Computed values

[LDA] zinc blende Si0.5Ge0.5 (remark: without LO-TO splitting): highest optical phonon frequency at Γ = 412 cm^-1; vs lab value: Si0.5Ge0.5 (diamond-type random alloy, Fd-3m): highest zone-centre phonon = 490 cm⁻¹ (film, 300 K, Raman scattering)
[PET-MAD-S 1.6 (machine-learned potential)] CoNi3Si8 [Pmmm] (remark: without LO-TO splitting): highest optical phonon frequency at Γ = 426 cm^-1
[SevenNet-0 (machine-learned potential)] tetragonal CrMoO6 [P4/mmm] (remark: without LO-TO splitting): highest optical phonon frequency at Γ = 630 cm^-1
[rigid-ion Morse (force field)] SnSi3O8 [P3m1] (remark: without LO-TO splitting): highest optical phonon frequency at Γ = 1134 cm^-1
[MACE-MPA-0 (machine-learned potential)] hexagonal RuCoSn2 [P6/mmm] (remark: without LO-TO splitting): highest optical phonon frequency at Γ = 249 cm^-1
[PBEsol] CaH2O2, sheet, -1.5% biaxial strain in its plane (remark: without LO-TO splitting): highest optical phonon frequency at Γ = 3792 cm^-1
[PBEsol] YInN2 [R-3m], at 3 GPa (remark: without LO-TO splitting): highest optical phonon frequency at Γ = 556 cm^-1
[PBEsol] wurtzite AlAs [P63mc], -1% biaxial strain in the (10-10) plane (remark: without LO-TO splitting): highest optical phonon frequency at Γ = 365 cm^-1; vs lab value: unstrained AlAs (zinc blende, F-43m): highest zone-centre phonon = 363 cm⁻¹ (Raman)
[PBE] α-GeTe [R3m], -2.4% biaxial strain in the (0001) plane (remark: without LO-TO splitting): highest optical phonon frequency at Γ = 149 cm^-1; vs lab value: unstrained GeTe (rhombohedral ferroelectric, R3m): highest zone-centre phonon = 127 cm⁻¹ (Raman scattering)
[MACE-MPA-0 (machine-learned potential)] MgCd2O3 [P-3m1], +1% biaxial strain in the (0001) plane (remark: without LO-TO splitting): highest optical phonon frequency at Γ = 484 cm^-1
[PET-OMAD-S (machine-learned potential)] h-scandium mononitride [P63/mmc] (remark: without LO-TO splitting): highest optical phonon frequency at Γ = 508 cm^-1; vs lab value: ScN (Fm-3m): highest zone-centre phonon = 340.7 cm⁻¹ (film, spectroscopic ellipsometry)
[PBEsol] tetragonal Fe2CoPd [P4/mmm] (remark: without LO-TO splitting): highest optical phonon frequency at Γ = 265 cm^-1
[PBEsol] hexagonal strontium [P63/mmc] (remark: without LO-TO splitting): highest optical phonon frequency at Γ = 97 cm^-1
[LDA] In2PAs [P-4m2] (remark: without LO-TO splitting): highest optical phonon frequency at Γ = 305 cm^-1
[PBEsol] HfTaC2 [P4/mmm] (remark: without LO-TO splitting): highest optical phonon frequency at Γ = 639 cm^-1
[PET-OMat-S (machine-learned potential)] rhombohedral ordered Cd0.5Zn0.5Te [R3m], -3.6% biaxial strain in the (0001) plane (remark: without LO-TO splitting): highest optical phonon frequency at Γ = 172 cm^-1
[PBE+D3(BJ)] trigonal selenium [P3121] (remark: without LO-TO splitting): highest optical phonon frequency at Γ = 203 cm^-1; vs lab value: highest zone-centre phonon = 236 cm⁻¹ (chain-structured selenium, powder, Raman spectroscopy)
[SevenNet-l3i5 (machine-learned potential)] CaZnO2 [P-4m2] (remark: without LO-TO splitting): highest optical phonon frequency at Γ = 454 cm^-1
[PET-OMAD-S+D3(BJ) (machine-learned potential)] monoclinic CuInBr4 [P2/m] (remark: without LO-TO splitting): highest optical phonon frequency at Γ = 206 cm^-1
[r²SCAN+rVV10] trigonal ordered In0.5Ga0.5Sb [P3m1] (remark: without LO-TO splitting): highest optical phonon frequency at Γ = 212 cm^-1
[optB88-vdW] zinc blende gallium antimonide [F-43m] (remark: without LO-TO splitting): highest optical phonon frequency at Γ = 213 cm^-1; vs lab value: highest zone-centre phonon = 225.6 cm⁻¹ (zinc blende, Raman scattering)
[AM05] galena (lead sulphide) [Fm-3m] (remark: without LO-TO splitting): highest optical phonon frequency at Γ = 59 cm^-1; vs lab value: highest zone-centre phonon = 65 cm⁻¹ (at 300 K)
[RPBE] hexagonal Rb4CuAsBr3 [P-6m2] (remark: without LO-TO splitting): highest optical phonon frequency at Γ = 386 cm^-1
[PBE] orthorhombic Sc2InN3 [Immm], at 6 GPa (remark: without LO-TO splitting): highest optical phonon frequency at Γ = 554 cm^-1
[PBE] zircon-type calcium chromate, +0.75% biaxial strain in the (001) plane (remark: without LO-TO splitting): highest optical phonon frequency at Γ = 911 cm^-1
[PBEsol] trigonal GaAlBN3 [P3m1] (remark: without LO-TO splitting): highest optical phonon frequency at Γ = 1078 cm^-1
[vdW-DF-C09] alpha-lithium metaaluminate [R-3m], +1.6% uniaxial strain along [1-100] (remark: without LO-TO splitting): highest optical phonon frequency at Γ = 715 cm^-1
[PBE] FeSi-type RuSi [P213] (remark: without LO-TO splitting): highest optical phonon frequency at Γ = 434 cm^-1
[MEAM (force field)] tetragonal MnNiCo6 [P4/mmm] (remark: without LO-TO splitting): highest optical phonon frequency at Γ = 283 cm^-1
[PBE+D3] Al2TeSe [R3m] (remark: without LO-TO splitting): highest optical phonon frequency at Γ = 445 cm^-1
[MACE-MPA-0 (machine-learned potential)] wurtzite boron phosphide [P63mc], -3% uniaxial strain along [11-20] (remark: without LO-TO splitting): highest optical phonon frequency at Γ = 519 cm^-1; vs lab value: unstrained BP (zinc blende, F-43m): highest zone-centre phonon = 794 cm⁻¹ (300 K, Raman scattering)
[SevenNet-0 (machine-learned potential)] corundum-type indium sesquioxide [R-3c] (remark: without LO-TO splitting): highest optical phonon frequency at Γ = 548 cm^-1; vs lab value: highest zone-centre phonon = 590.3 cm⁻¹ (powder, room-temperature Raman scattering)